crystal & symmetry & system & functional & remark & result & experiment \\
\hline
Cd$_{2}$SiS$_{4}$ & #121 & uniaxial strain ∥ [100]: +3% & PBEsol & - & volume 24 Å³ per atom & - \\
AgNaF$_{6}$ & #148 & - & SevenNet-l3i5 (machine-learned potential) & - & energy of formation -1.3 eV per atom & - \\
K$_{5}$H$_{4}$Cl & #71 & - & r²SCAN & without LO-TO splitting & top optical phonon 735 cm⁻¹ & - \\
InMn & #123 & - & r²SCAN & doubtful; without LO-TO splitting & top optical phonon 192 cm⁻¹ & - \\
SrBa$_{2}$As$_{2}$ & #164 & (0001) in-plane biaxial strain of +1.5%, no out-of-plane cell relaxation & HSE06 & - & lowest optical phonon at the zone centre (negative if imaginary) 70.46 cm⁻¹ & - \\
Co$_{4}$Nb$_{3}$TaLa$_{2}$ & #21 & - & PET-OMat-S (machine-learned potential) & - & energy of formation -0.1 eV per atom & - \\
Rh3IrAl4 & P4/mmm & - & BEEF-vdW & - & density of states within about 0.2 eV of the Fermi level 0.326 states/eV per atom & - \\
Sr9P5N & Cm & - & PBEsol & doubtful: the cell and its end members may not have kept one structure & energy of mixing from Sr3N2 and Sr3P2 in the C2/m structure 42.07 meV/atom & - \\
Sc$_{3}$In$_{2}$N$_{5}$ & #12 & - & mBEEF & - & energy of formation -1.1 eV per atom & - \\
ZnFeY$_{2}$C & #123 & uniaxial strain ∥ [110]: +3.6% & AM05 & without LO-TO splitting & top optical phonon 775 cm⁻¹ & - \\
NaRb$_{2}$P & #194 & biaxially strained by +1.5% in the (0001) plane & HSE06 & - & volume 35 Å³ per atom & - \\
ZnHgCdMg$_{2}$Te$_{5}$ & #8 & - & PBEsol & - & hole mass (harmonic mean over directions) 0.219 m_e; shear modulus (Hill average) 14.22 GPa; Young's modulus (Hill average) 38.20 GPa; Poisson's ratio (Hill average) 0.343; longitudinal speed of sound in a polycrystal 3.309 km/s & - \\
GaZnY$_{2}$ & #38 & - & HSE06 & - & density of states within about 0.2 eV of the Fermi level 0.581 states/eV per atom; mean Fermi velocity 3.768 10⁵ m/s & - \\
CuAu-I-type MnPt & - & (110) in-plane biaxial strain of +2.25%, no out-of-plane cell relaxation & PBEsol & - & net moment 0.0 μB per atom & - \\
lithium orthoantimonate & #218 & - & TM & doubtful & hole mass (harmonic mean over directions) 1.618 m_e & - \\
AlB$_{3}$N$_{4}$ & #8 & uniaxial strain ∥ [100]: +1.6% & r2SCAN+rVV10 & - & longest distance from B to its first shell of neighbours 1.475 Å; mean transverse strain -0.086 % & - \\
Ti$_{2}$HfO$_{6}$ & #162 & - & MACE-MPA-0+D3(BJ) (machine-learned potential) & - & energy of formation -3.4 eV per atom & - \\
Zr$_{2}$Hf$_{2}$P & #164 & - & LDA & - & density of states within about 0.2 eV of the Fermi level 0.849 states/eV per atom & - \\
ZnCaNa$_{2}$F$_{6}$ & #225 & - & BEEF-vdW & - & volume 16 Å³ per atom & - \\
CuK$_{4}$RbO$_{2}$Te & #123 & - & PBEsol & doubtful & hole mass (harmonic mean over directions) 2.922 m_e & - \\
LaScIn2N4 & #65 & - & r²SCAN & - & density 7.072 g/cm³; mean distance to the nearest neighbour 2.335 Å; lattice constant a 6.830 Å; lattice constant b 9.550 Å; lattice constant c 3.380 Å; mean distance from the La site to its 6 nearest neighbours 2.517 Å & - \\
fergusonite LaNbO4 & C2/c & +2.4% biaxial strain in the (001) plane, other dimensions held & PBEsol & without LO-TO splitting & top optical phonon 776 cm⁻¹ & unstrained LaNbO4 (monoclinic fergusonite, C2/c): highest zone-centre phonon 803.4 cm⁻¹ (powder, 300 K, Raman spectroscopy) \\
AlAg$_{2}$AsS$_{4}$ & #1 & - & HISS & doubtful: this method may have relaxed the cell to another structure than the given one & calculated smallest direct gap 3.073 eV & - \\
zinc oxide & #136 & uniaxial ε_[001] = +2.4%, ε$_{⊥}$ = 0 & B1WC & - & calculated band gap 2.2 eV & unstrained ZnO (P63mc): band gap 3.37 eV (300 K) \\